Relaxed structures from a DFT study of Pd on Ga's site in GaSb (F-43m)

They can include metastable forms and reference structures, such as a clean host or a free molecule. Learned potentials proposed many of the starting structures, and made any amorphous part.

A periodic cell (Ga26PdSb27, charge +1), relaxed in HSE06:
54
Lattice="9.157 0 -9.157 0 9.157 -9.157 9.157 9.157 0" pbc="T T T"
Sb 13.741 13.743 -16.793
Sb 16.813 16.915 -16.819
Sb 10.755 10.484 -16.705
Ga 9.162 6.185 -15.275
Ga 9.209 12.149 -15.266
Sb 10.7 7.619 -13.692
Sb 7.651 10.694 -13.695
Sb 13.73 10.738 -13.739
Sb 10.679 13.746 -13.725
Sb 16.792 13.742 -13.739
Sb 13.737 16.769 -13.734
Ga 6.115 6.108 -12.195
Ga 9.166 9.149 -12.183
Ga 12.194 12.231 -12.191
Ga 6.128 12.254 -12.187
Sb 16.699 10.467 -10.781
Sb 10.664 4.491 -10.66
Sb 7.65 7.609 -10.665
Sb 13.689 7.612 -10.699
Sb 4.619 10.693 -10.663
Sb 10.673 10.7 -10.672
Sb 13.733 13.739 -10.674
Sb 7.643 13.79 -10.672
Sb 10.647 16.915 -10.66
Pd 9.149 0.156 -9.164
Ga 9.159 6.055 -9.155
Ga 15.278 6.181 -9.159
Ga 12.183 9.146 -9.165
Ga 15.28 12.144 -9.176
Ga 9.154 12.242 -9.159
Ga 3.034 6.187 -9.143
Ga 6.132 9.147 -9.149
Ga 3.042 12.147 -9.115
Sb 7.66 4.491 -7.644
Sb 4.625 7.618 -7.612
Sb 10.668 7.609 -7.643
Sb 7.641 10.699 -7.64
Sb 13.693 10.687 -7.645
Sb 10.668 13.784 -7.643
Ga 6.083 0.099 -6.076
Ga 3.034 3.101 -6.122
Ga 6.13 6.039 -6.128
Ga 12.203 6.105 -6.112
Ga 9.148 9.147 -6.128
Ga 6.121 12.23 -6.12
Ga 3.144 9.114 -6.014
Sb 4.58 4.564 -4.575
Sb 7.613 7.613 -4.621
Sb 10.67 10.689 -4.62
Ga 5.995 9.1 -3.16
Ga 3.08 0.099 -3.073
Ga 3.026 6.04 -3.03
Ga 9.161 6.18 -3.041
Ga 9.128 12.147 -3.041

A periodic cell (Ga26PdSb27, net moment 1 μB), relaxed in HSE06:
54
Lattice="9.157 0 -9.157 0 9.157 -9.157 9.157 9.157 0" pbc="T T T"
Ga 12.195 12.174 -18.252
Sb 10.7 10.562 -16.756
Sb 13.737 13.75 -16.788
Sb 16.848 16.829 -16.85
Ga 9.158 6.146 -15.268
Ga 9.221 12.18 -15.267
Ga 15.259 12.224 -15.263
Ga 12.245 9.168 -15.224
Sb 10.701 7.626 -13.719
Sb 7.659 10.694 -13.719
Sb 13.731 10.703 -13.738
Sb 16.784 13.748 -13.738
Sb 10.687 13.75 -13.731
Sb 13.735 16.805 -13.735
Ga 15.214 9.16 -12.257
Ga 6.105 6.12 -12.205
Ga 9.169 9.146 -12.197
Ga 6.114 12.222 -12.198
Ga 12.21 12.224 -12.208
Ga 18.268 12.183 -12.198
Sb 10.678 4.517 -10.67
Sb 7.647 7.617 -10.668
Sb 13.721 7.622 -10.698
Sb 16.761 10.552 -10.723
Sb 4.592 10.691 -10.654
Sb 10.682 10.696 -10.68
Sb 13.734 13.747 -10.681
Sb 7.632 13.757 -10.682
Sb 10.61 16.828 -10.633
Pd 9.154 0.083 -9.161
Ga 9.159 6.059 -9.154
Ga 15.274 6.144 -9.154
Ga 3.036 6.151 -9.151
Ga 12.199 9.144 -9.168
Ga 9.156 12.228 -9.157
Ga 15.279 12.176 -9.198
Ga 6.118 9.145 -9.145
Sb 13.72 10.688 -7.653
Sb 7.644 4.517 -7.634
Sb 4.594 7.626 -7.613
Sb 10.67 7.618 -7.642
Sb 7.632 10.696 -7.631
Sb 10.681 13.753 -7.63
Ga 6.133 0.067 -6.126
Ga 3.048 3.069 -6.109
Ga 6.121 6.071 -6.12
Ga 12.211 6.117 -6.105
Ga 9.146 9.145 -6.114
Sb 4.581 4.569 -4.575
Sb 7.614 7.623 -4.592
Sb 10.66 10.691 -4.595
Ga 3.028 0.067 -3.026
Ga 3.037 6.071 -3.035
Ga 9.162 6.138 -3.049

A periodic cell (Ga26PdSb27, charge -2, net moment 1 μB), relaxed in HSE06:
54
Lattice="9.157 0 -9.157 0 9.157 -9.157 9.157 9.157 0" pbc="T T T"
Ga 15.283 15.271 -18.267
Ga 12.175 12.19 -18.246
Sb 16.865 16.795 -16.854
Sb 10.612 10.624 -16.847
Sb 13.724 13.734 -16.792
Ga 12.172 9.234 -15.294
Ga 9.219 12.195 -15.287
Ga 12.215 15.256 -15.256
Ga 18.275 15.269 -15.274
Ga 15.31 18.284 -15.303
Ga 15.239 12.212 -15.243
Sb 10.689 7.633 -13.763
Sb 7.638 10.692 -13.755
Sb 13.732 10.654 -13.737
Sb 10.681 13.734 -13.744
Sb 16.785 13.739 -13.732
Sb 13.734 16.802 -13.736
Ga 12.209 6.126 -12.196
Ga 9.163 9.153 -12.226
Ga 15.298 9.236 -12.177
Ga 6.106 12.201 -12.201
Ga 12.227 12.211 -12.229
Ga 18.252 12.203 -12.188
Ga 9.203 15.268 -12.191
Ga 15.255 15.261 -12.214
Ga 12.164 18.285 -12.164
Sb 10.687 4.562 -10.687
Sb 7.631 7.633 -10.682
Sb 13.773 7.637 -10.684
Sb 4.552 10.69 -10.671
Sb 10.687 10.687 -10.686
Sb 7.627 13.748 -10.686
Sb 13.739 13.739 -10.684
Sb 16.852 10.636 -10.631
Sb 10.608 16.797 -10.612
Ga 9.157 6.087 -9.156
Ga 12.228 9.153 -9.162
Ga 9.161 12.223 -9.152
Ga 15.29 12.198 -9.222
Ga 12.192 15.273 -9.195
Ga 6.088 9.154 -9.149
Sb 7.626 4.562 -7.626
Sb 4.548 7.636 -7.624
Sb 10.682 7.634 -7.631
Sb 7.626 10.688 -7.625
Sb 13.763 10.689 -7.641
Sb 10.694 13.748 -7.62
Ga 6.114 6.126 -6.107
Ga 9.153 9.154 -6.085
Ga 12.215 12.198 -6.105
Sb 4.58 4.585 -4.576
Sb 10.676 10.693 -4.555
Sb 7.63 7.635 -4.545
Pd 9.151 9.154 -0.004

A periodic cell (Ga26PdSb27, charge -3), relaxed in HSE06:
54
Lattice="9.157 0 -9.157 0 9.157 -9.157 9.157 9.157 0" pbc="T T T"
Ga 12.156 12.146 -18.262
Ga 15.277 15.282 -18.228
Sb 10.574 10.588 -16.898
Sb 13.707 13.7 -16.819
Sb 16.806 16.857 -16.828
Ga 12.146 9.229 -15.326
Ga 9.207 12.142 -15.316
Ga 12.193 15.206 -15.274
Ga 18.212 15.286 -15.298
Ga 15.25 18.234 -15.269
Ga 15.224 12.2 -15.245
Sb 10.665 7.628 -13.781
Sb 7.603 10.683 -13.762
Sb 10.646 13.699 -13.763
Sb 13.722 10.627 -13.75
Sb 16.794 13.709 -13.733
Sb 13.723 16.74 -13.745
Ga 12.192 6.136 -12.202
Ga 9.149 9.153 -12.238
Ga 15.301 9.233 -12.168
Ga 6.119 12.226 -12.195
Ga 12.223 12.2 -12.249
Ga 18.243 12.159 -12.18
Ga 15.259 15.219 -12.214
Ga 9.243 15.283 -12.189
Ga 12.202 18.234 -12.214
Sb 10.682 4.551 -10.699
Sb 7.624 7.622 -10.691
Sb 13.765 7.633 -10.679
Sb 4.555 10.684 -10.707
Sb 10.679 10.684 -10.694
Sb 13.737 13.71 -10.681
Sb 7.634 13.788 -10.678
Sb 10.641 16.859 -10.659
Sb 16.858 10.615 -10.607
Ga 12.177 15.287 -9.258
Ga 9.152 6.069 -9.162
Ga 6.08 9.154 -9.163
Ga 12.225 9.156 -9.159
Ga 9.153 12.23 -9.161
Ga 15.286 12.164 -9.226
Pd 9.131 18.254 -9.178
Sb 7.614 4.551 -7.63
Sb 4.537 7.629 -7.647
Sb 10.677 7.623 -7.636
Sb 7.623 10.684 -7.632
Sb 13.745 10.692 -7.619
Sb 10.67 13.791 -7.644
Ga 6.114 6.137 -6.118
Ga 9.157 9.156 -6.085
Ga 12.189 12.232 -6.123
Sb 4.576 4.602 -4.58
Sb 10.696 10.691 -4.564
Sb 7.636 7.634 -4.544

A periodic cell (Ga26PdSb27, charge -1, net moment 2 μB), relaxed in HSE06:
54
Lattice="9.157 0 -9.157 0 9.157 -9.157 9.157 9.157 0" pbc="T T T"
Ga 12.19 12.16 -18.251
Ga 15.281 15.306 -18.281
Sb 10.7 10.573 -16.763
Sb 13.737 13.738 -16.8
Sb 16.824 16.87 -16.833
Ga 9.126 6.154 -15.281
Ga 9.221 12.162 -15.276
Ga 15.259 12.222 -15.258
Ga 12.21 15.248 -15.262
Ga 12.238 9.171 -15.232
Sb 10.693 7.625 -13.731
Sb 7.639 10.697 -13.729
Sb 13.733 10.696 -13.737
Sb 10.672 13.739 -13.734
Sb 16.8 13.739 -13.735
Sb 13.736 16.785 -13.735
Ga 12.189 6.08 -12.189
Ga 9.161 9.151 -12.208
Ga 15.225 9.164 -12.244
Ga 6.118 12.229 -12.194
Ga 12.212 12.222 -12.211
Ga 18.267 12.162 -12.188
Ga 9.192 15.303 -12.193
Ga 15.264 15.251 -12.205
Sb 10.678 4.521 -10.672
Sb 7.64 7.619 -10.673
Sb 13.73 7.621 -10.692
Sb 16.765 10.564 -10.711
Sb 4.584 10.696 -10.672
Sb 10.68 10.695 -10.68
Sb 13.736 13.738 -10.668
Sb 7.634 13.779 -10.68
Sb 10.634 16.869 -10.651
Pd 9.156 0.084 -9.159
Ga 9.159 6.063 -9.154
Ga 3.028 6.156 -9.184
Ga 12.21 9.15 -9.161
Ga 6.106 9.15 -9.152
Ga 9.156 12.236 -9.158
Ga 15.285 12.16 -9.2
Sb 7.643 4.521 -7.633
Sb 4.583 7.624 -7.62
Sb 10.677 7.62 -7.636
Sb 7.634 10.695 -7.633
Sb 13.726 10.695 -7.635
Sb 10.678 13.777 -7.634
Ga 6.111 0.02 -6.107
Ga 3.041 3.077 -6.114
Ga 6.125 6.081 -6.122
Ga 9.152 9.15 -6.103
Sb 4.58 4.584 -4.576
Sb 7.622 7.622 -4.581
Sb 10.679 10.694 -4.586
Ga 3.049 0.019 -3.046

A periodic cell (Ga26PdSb27, charge +1), relaxed in DD-RSH-CAM:
54
Lattice="9.157 0 -9.157 0 9.157 -9.157 9.157 9.157 0" pbc="T T T"
Sb 13.741 13.743 -16.799
Sb 16.817 16.93 -16.823
Sb 10.751 10.469 -16.712
Ga 9.156 6.191 -15.279
Ga 9.217 12.141 -15.272
Sb 10.7 7.617 -13.693
Sb 7.652 10.697 -13.697
Sb 13.729 10.746 -13.74
Sb 10.673 13.747 -13.725
Sb 16.798 13.743 -13.739
Sb 13.737 16.768 -13.733
Ga 6.115 6.106 -12.194
Ga 9.165 9.149 -12.185
Ga 12.191 12.235 -12.188
Ga 6.13 12.255 -12.185
Sb 16.701 10.455 -10.778
Sb 10.663 4.484 -10.658
Sb 7.651 7.609 -10.665
Sb 13.689 7.608 -10.698
Sb 4.618 10.695 -10.662
Sb 10.672 10.699 -10.671
Sb 13.734 13.739 -10.667
Sb 7.644 13.795 -10.671
Sb 10.644 16.931 -10.654
Pd 9.147 0.156 -9.166
Ga 9.159 6.053 -9.155
Ga 15.283 6.188 -9.153
Ga 12.185 9.146 -9.164
Ga 15.286 12.137 -9.182
Ga 9.154 12.244 -9.159
Ga 3.029 6.194 -9.148
Ga 6.13 9.147 -9.149
Ga 3.035 12.139 -9.107
Sb 7.662 4.484 -7.645
Sb 4.626 7.615 -7.612
Sb 10.667 7.608 -7.644
Sb 7.641 10.699 -7.641
Sb 13.694 10.69 -7.645
Sb 10.667 13.788 -7.644
Ga 6.083 0.098 -6.075
Ga 3.032 3.103 -6.124
Ga 6.133 6.035 -6.13
Ga 12.203 6.103 -6.112
Ga 9.148 9.147 -6.126
Ga 6.123 12.235 -6.122
Ga 3.146 9.113 -6.013
Sb 4.58 4.564 -4.575
Sb 7.614 7.61 -4.621
Sb 10.67 10.692 -4.618
Ga 5.992 9.098 -3.162
Ga 3.08 0.098 -3.073
Ga 3.023 6.037 -3.027
Ga 9.167 6.187 -3.035
Ga 9.121 12.14 -3.035

A periodic cell (Ga26PdSb27, net moment 1 μB), relaxed in DD-RSH-CAM:
54
Lattice="9.157 0 -9.157 0 9.157 -9.157 9.157 9.157 0" pbc="T T T"
Ga 12.191 12.169 -18.246
Sb 16.85 16.841 -16.851
Sb 10.691 10.548 -16.765
Sb 13.737 13.75 -16.792
Ga 9.154 6.152 -15.271
Ga 9.228 12.175 -15.272
Ga 15.26 12.226 -15.264
Ga 12.244 9.17 -15.226
Sb 10.702 7.624 -13.72
Sb 7.66 10.696 -13.72
Sb 13.731 10.705 -13.739
Sb 16.787 13.749 -13.737
Sb 10.684 13.751 -13.732
Sb 13.735 16.808 -13.735
Ga 15.215 9.162 -12.256
Ga 6.105 6.121 -12.205
Ga 12.192 6.069 -12.189
Ga 9.169 9.146 -12.198
Ga 6.114 12.222 -12.197
Ga 12.209 12.226 -12.207
Ga 18.262 12.178 -12.193
Sb 10.678 4.511 -10.67
Sb 7.648 7.617 -10.667
Sb 13.722 7.621 -10.699
Sb 16.767 10.541 -10.716
Sb 4.591 10.692 -10.653
Sb 10.682 10.696 -10.68
Sb 13.734 13.748 -10.678
Sb 7.632 13.76 -10.683
Sb 10.61 16.84 -10.63
Pd 9.152 0.075 -9.163
Ga 9.159 6.055 -9.154
Ga 15.278 6.149 -9.151
Ga 3.033 6.156 -9.155
Ga 12.2 9.144 -9.168
Ga 9.156 12.231 -9.157
Ga 15.284 12.171 -9.204
Ga 6.117 9.144 -9.145
Sb 13.721 10.69 -7.654
Sb 7.645 4.511 -7.634
Sb 4.593 7.625 -7.612
Sb 10.669 7.618 -7.643
Sb 7.633 10.696 -7.631
Sb 10.681 13.756 -7.629
Ga 6.133 0.067 -6.126
Ga 3.047 3.069 -6.11
Ga 6.124 6.069 -6.122
Ga 12.211 6.118 -6.105
Ga 9.145 9.145 -6.112
Sb 4.581 4.57 -4.575
Sb 7.613 7.621 -4.591
Sb 10.659 10.693 -4.593
Ga 3.028 0.066 -3.025
Ga 9.165 6.144 -3.045

A periodic cell (Ga26PdSb27, charge -2, net moment 1 μB), relaxed in DD-RSH-CAM:
54
Lattice="9.157 0 -9.157 0 9.157 -9.157 9.157 9.157 0" pbc="T T T"
Ga 15.285 15.273 -18.265
Ga 12.17 12.184 -18.243
Sb 10.608 10.622 -16.85
Sb 16.881 16.794 -16.865
Sb 13.724 13.735 -16.797
Ga 12.167 9.238 -15.299
Ga 9.223 12.189 -15.292
Ga 12.217 15.258 -15.255
Ga 18.276 15.267 -15.274
Ga 15.321 18.278 -15.316
Ga 15.238 12.213 -15.243
Sb 10.69 7.635 -13.766
Sb 7.637 10.693 -13.76
Sb 13.733 10.651 -13.737
Sb 10.676 13.735 -13.745
Sb 16.786 13.74 -13.729
Sb 13.733 16.818 -13.737
Ga 12.206 6.127 -12.195
Ga 9.162 9.154 -12.228
Ga 15.302 9.24 -12.172
Ga 6.105 12.198 -12.203
Ga 12.228 12.212 -12.23
Ga 18.249 12.199 -12.184
Ga 9.204 15.269 -12.191
Ga 15.252 15.264 -12.216
Ga 12.151 18.279 -12.152
Sb 10.69 4.559 -10.688
Sb 7.632 7.635 -10.68
Sb 13.776 7.638 -10.685
Sb 4.549 10.691 -10.673
Sb 10.69 10.687 -10.688
Sb 7.625 13.75 -10.687
Sb 13.741 13.74 -10.68
Sb 16.855 10.637 -10.629
Sb 10.595 16.795 -10.598
Ga 9.157 6.081 -9.156
Ga 6.085 9.154 -9.15
Ga 12.232 9.153 -9.16
Pd 18.306 9.157 -9.163
Ga 9.159 12.22 -9.154
Ga 15.295 12.193 -9.226
Ga 12.19 15.273 -9.196
Sb 7.624 4.558 -7.624
Sb 4.545 7.637 -7.623
Sb 10.681 7.634 -7.633
Sb 7.625 10.688 -7.623
Sb 13.767 10.692 -7.639
Sb 10.694 13.745 -7.62
Ga 6.116 6.127 -6.11
Ga 9.154 9.153 -6.082
Ga 12.217 12.197 -6.102
Sb 4.581 4.591 -4.575
Sb 10.677 10.694 -4.552
Sb 7.628 7.637 -4.541

A periodic cell (Ga26PdSb27, charge -3), relaxed in DD-RSH-CAM:
54
Lattice="9.157 0 -9.157 0 9.157 -9.157 9.157 9.157 0" pbc="T T T"
Ga 12.151 12.141 -18.261
Ga 15.279 15.285 -18.223
Sb 10.564 10.579 -16.908
Sb 13.706 13.697 -16.823
Sb 16.808 16.867 -16.831
Ga 12.141 9.232 -15.331
Ga 9.209 12.137 -15.321
Ga 12.19 15.204 -15.276
Ga 18.208 15.29 -15.302
Ga 15.248 18.233 -15.267
Ga 15.223 12.199 -15.244
Sb 10.666 7.628 -13.785
Sb 7.602 10.684 -13.763
Sb 10.642 13.697 -13.764
Sb 13.721 10.621 -13.75
Sb 16.797 13.707 -13.733
Sb 13.722 16.734 -13.745
Ga 12.224 12.199 -12.251
Ga 12.193 6.138 -12.202
Ga 9.15 9.153 -12.24
Ga 15.305 9.237 -12.163
Ga 6.12 12.228 -12.194
Ga 18.241 12.155 -12.177
Ga 15.262 15.217 -12.212
Ga 9.248 15.286 -12.186
Ga 12.204 18.234 -12.215
Sb 10.684 4.549 -10.701
Sb 7.626 7.624 -10.689
Sb 13.77 7.632 -10.679
Sb 4.554 10.686 -10.708
Sb 10.679 10.685 -10.694
Sb 13.736 13.709 -10.678
Sb 7.634 13.793 -10.678
Sb 10.638 16.868 -10.657
Sb 16.866 10.608 -10.599
Ga 12.174 15.291 -9.262
Ga 9.152 6.066 -9.162
Ga 6.078 9.154 -9.162
Ga 12.227 9.157 -9.16
Ga 9.154 12.232 -9.16
Ga 15.289 12.161 -9.227
Pd 9.13 18.249 -9.179
Sb 7.613 4.55 -7.628
Sb 4.533 7.628 -7.646
Sb 10.676 7.625 -7.637
Sb 7.624 10.685 -7.631
Sb 13.746 10.694 -7.617
Sb 10.671 13.795 -7.644
Ga 6.114 6.139 -6.117
Ga 9.157 9.157 -6.082
Ga 12.188 12.235 -6.123
Sb 4.577 4.603 -4.58
Sb 10.698 10.693 -4.562
Sb 7.636 7.634 -4.539

A periodic cell (Ga26PdSb27, charge -1, net moment 2 μB), relaxed in DD-RSH-CAM:
54
Lattice="9.157 0 -9.157 0 9.157 -9.157 9.157 9.157 0" pbc="T T T"
Ga 15.284 15.31 -18.278
Ga 12.186 12.155 -18.248
Sb 10.695 10.563 -16.768
Sb 13.737 13.738 -16.804
Sb 16.829 16.88 -16.837
Ga 9.224 12.157 -15.28
Ga 15.26 12.223 -15.259
Ga 12.21 15.247 -15.263
Ga 18.28 15.315 -15.284
Ga 12.238 9.17 -15.232
Sb 10.693 7.624 -13.732
Sb 7.639 10.699 -13.73
Sb 13.733 10.698 -13.737
Sb 10.669 13.739 -13.734
Sb 16.803 13.739 -13.735
Sb 13.736 16.784 -13.735
Ga 12.187 6.079 -12.188
Ga 9.161 9.151 -12.21
Ga 15.225 9.163 -12.245
Ga 6.119 12.23 -12.193
Ga 12.212 12.224 -12.21
Ga 18.264 12.158 -12.184
Ga 15.265 15.25 -12.204
Ga 9.196 15.307 -12.19
Sb 10.678 4.517 -10.671
Sb 7.641 7.62 -10.672
Sb 13.731 7.62 -10.692
Sb 16.769 10.555 -10.707
Sb 4.583 10.698 -10.673
Sb 10.679 10.695 -10.679
Sb 13.736 13.738 -10.665
Sb 7.634 13.783 -10.68
Sb 10.63 16.879 -10.645
Pd 9.155 0.084 -9.16
Ga 9.159 6.061 -9.154
Ga 6.105 9.15 -9.152
Ga 12.211 9.15 -9.161
Ga 9.156 12.238 -9.158
Ga 15.29 12.156 -9.203
Ga 12.182 15.316 -9.187
Sb 7.643 4.518 -7.633
Sb 4.582 7.623 -7.62
Sb 10.676 7.62 -7.636
Sb 7.634 10.695 -7.634
Sb 13.727 10.696 -7.635
Sb 10.677 13.78 -7.635
Ga 6.112 0.019 -6.108
Ga 3.039 3.078 -6.115
Ga 6.126 6.079 -6.124
Ga 9.152 9.15 -6.102
Sb 4.58 4.584 -4.576
Sb 7.622 7.621 -4.58
Sb 10.679 10.696 -4.585
Ga 3.049 0.018 -3.045

A periodic cell (Ga26PdSb27, charge -1), relaxed in DD-RSH-CAM with forces of up to 0.10 eV/Å left:
54
Lattice="9.157 0 -9.157 0 9.157 -9.157 9.157 9.157 0" pbc="T T T"
Ga 15.273 15.273 -18.305
Ga 12.187 12.195 -18.235
Sb 16.912 16.743 -16.885
Sb 10.621 10.615 -16.83
Sb 13.73 13.756 -16.781
Ga 9.159 6.105 -15.253
Ga 12.186 9.227 -15.28
Ga 9.234 12.204 -15.273
Ga 15.244 12.219 -15.25
Sb 10.706 7.635 -13.743
Sb 7.66 10.692 -13.744
Sb 13.731 10.671 -13.738
Sb 10.698 13.755 -13.739
Sb 16.767 13.76 -13.734
Sb 13.734 16.847 -13.736
Ga 6.093 6.138 -12.215
Ga 12.201 6.098 -12.189
Ga 9.17 9.146 -12.211
Ga 15.28 9.228 -12.195
Ga 6.098 12.193 -12.21
Ga 12.224 12.219 -12.222
Ga 18.238 12.214 -12.201
Sb 10.683 4.534 -10.682
Sb 7.643 7.628 -10.671
Sb 13.755 7.639 -10.699
Sb 16.839 10.627 -10.653
Sb 4.564 10.687 -10.651
Sb 10.688 10.693 -10.687
Sb 7.619 13.731 -10.695
Sb 13.737 13.759 -10.694
Sb 10.565 16.744 -10.578
Ga 3.045 6.115 -9.155
Ga 9.158 6.065 -9.155
Ga 12.214 9.145 -9.167
Pd 18.305 9.163 -9.164
Ga 9.158 12.222 -9.155
Ga 15.281 12.203 -9.232
Ga 6.102 9.146 -9.143
Sb 13.755 10.686 -7.662
Sb 7.632 4.534 -7.63
Sb 4.564 7.638 -7.609
Sb 10.672 7.628 -7.641
Sb 7.626 10.693 -7.625
Sb 10.699 13.725 -7.612
Ga 6.191 0.024 -6.181
Ga 3.065 3.033 -6.097
Ga 6.119 6.098 -6.117
Ga 12.221 6.133 -6.097
Ga 9.147 9.147 -6.099
Sb 4.58 4.578 -4.576
Sb 7.612 7.637 -4.565
Sb 10.654 10.693 -4.565
Ga 9.163 6.107 -3.056
Ga 2.969 0.025 -2.971

A periodic cell (Ga26PdSb27, charge -1), relaxed in HSE06:
54
Lattice="9.157 0 -9.157 0 9.157 -9.157 9.157 9.157 0" pbc="T T T"
Ga 12.176 12.204 -18.243
Sb 16.932 16.698 -16.864
Sb 10.609 10.632 -16.827
Sb 13.72 13.751 -16.778
Ga 6.207 9.157 -15.336
Ga 12.169 9.24 -15.281
Ga 9.222 12.217 -15.271
Ga 15.236 12.213 -15.249
Sb 10.706 7.634 -13.741
Sb 7.659 10.687 -13.749
Sb 13.729 10.669 -13.734
Sb 10.698 13.751 -13.736
Sb 16.752 13.755 -13.721
Sb 13.726 16.846 -13.729
Ga 6.079 6.14 -12.202
Ga 12.225 6.117 -12.191
Ga 9.168 9.147 -12.211
Ga 15.298 9.237 -12.194
Ga 12.226 12.216 -12.214
Ga 18.258 12.234 -12.212
Sb 10.692 4.563 -10.687
Sb 7.633 7.639 -10.67
Sb 13.787 7.638 -10.69
Sb 16.862 10.646 -10.67
Sb 4.546 10.691 -10.658
Sb 10.694 10.683 -10.68
Sb 7.607 13.708 -10.703
Sb 13.732 13.757 -10.679
Sb 10.53 16.742 -10.596
Ga 9.161 6.085 -9.158
Ga 12.233 9.14 -9.168
Ga 9.154 12.211 -9.156
Ga 15.3 12.203 -9.229
Ga 12.171 15.274 -9.159
Pd 18.278 9.146 -9.146
Ga 6.083 9.151 -9.148
Ga 6.125 15.252 -9.142
Sb 13.783 10.67 -7.663
Sb 7.632 4.558 -7.631
Sb 4.538 7.647 -7.62
Sb 10.684 7.634 -7.64
Sb 7.615 10.689 -7.627
Sb 10.703 13.703 -7.608
Ga 0.017 6.069 -6.069
Ga 6.103 6.116 -6.129
Ga 12.219 6.132 -6.089
Ga 9.147 9.147 -6.106
Ga 12.246 12.173 -6.107
Sb 4.583 4.582 -4.586
Sb 7.61 7.639 -4.573
Sb 10.656 10.696 -4.577
Ga 6.085 3.023 -3.068
Ga 9.139 6.086 -3.068
Ga 2.951 0.03 -2.972
